Ti$_2$InN(0001) on top of Rb$_2$Te(111); r2SCAN+rVV10 with HSE06 band edges (remark: this method failed a lab check: a barrier's change between two metals on one substrate); barrier height Φ$_{Bn}$: -0.291 eV; barrier height Φ$_{Bp}$: 2.81 eV
Im-3m Fe(110) on Fm-3m Na2Te(110); r2SCAN+rVV10; minimum distance across the interface d$_{min}$: 2.77 Å; interface dipole: 1.98 eV
Pt(111) deposited on Ti$_2$InN(0001); r2SCAN+rVV10; work per unit area to separate the interface into two free surfaces: 6.27 J/m²; minimum distance across the interface d$_{min}$: 2.42 Å; contact potential difference Φ(film) − Φ(substrate): 0.919 eV
HfNi2Si2 in I4/mmm, (103) surface, no spin; DFT-PBEsol; WF: 4.54 eV
KMgF$_3$(110) deposited on rhombohedral BaTiO$_3$(11$\bar{2}$0); r2SCAN+rVV10; work per unit area to separate the interface into two free surfaces: 2.21 J/m²; minimum distance across the interface d$_{min}$: 2.03 Å; interface dipole: 0.299 eV
Fe11Co7Al2 in P-4m2; DFT (r2SCAN); V/N: 11.4 Å³/atom
Fm-3m Al(100) on I41/amd HfSiO4(110); r2SCAN+rVV10 (remark: this method failed a lab check: work of separation); work per unit area to separate the interface into two free surfaces: 0.841 J/m²
trigonal BaCuAlSi$_2$S$_7$ in P3$_1$; DFT (r2SCAN); total magnetic moment per atom: 0.00 μ_B/atom
orthorhombic LuB$_3$ in Pmc2$_1$; DFT (r2SCAN); B$_0$: 174 GPa
orthorhombic V$_3$CAs in Cmcm, compare: mixture; DFT (LDA); LDA equilibrium volume: 11.44 Å³/atom; LDA-calculated formation enthalpy ΔH$_f$ at 0 K: -0.608 eV per atom; vs experiment: volume = 12.21 Å³/atom (diffraction)
Ti(10$\bar{1}$0) deposited on CaS(100); r2SCAN+rVV10 (remark: this method failed a lab check: work of separation); work per unit area to separate the interface into two free surfaces: 1.42 J/m²
InAs(110)/Te(10$\bar{1}$0) heterostructure, lattice match 2; r2SCAN+rVV10 with HSE06 band edges; valence band offset (film relative to the substrate): -0.619 eV; conduction band offset (film relative to the substrate): -0.740 eV
HfSe2 on MoTe2; r2SCAN+rVV10; interfacial binding energy (E$_b$): 15.7 meV Å⁻²; interlayer separation: 3.65 Å; interface dipole: 0.124 eV
C2/m HgCdO2(100) on P63/mmc InGaO3(10-12); r2SCAN+rVV10 with HSE06 band edges; valence band offset (film relative to the substrate): 1.46 eV; conduction band offset (film relative to the substrate): 0.0175 eV
Cmcm YGe(010) on Fd-3m C(111); r2SCAN+rVV10; minimum distance across the interface d$_{min}$: 2.11 Å
In$_{0.0625}$Al$_{0.9375}$As/Al$_{0.25}$Ga$_{0.75}$As$_{0.0625}$Sb$_{0.9375}$ heterojunction, coherently strained to (001)-oriented InP; HSE06 with spin–orbit coupling; conduction band offset (second layer relative to the first layer): 0.301 eV; valence band offset (first layer relative to the second layer): -1.10 eV; calculated bandgap of the first layer: 1.66 eV; calculated bandgap of the second layer: 0.857 eV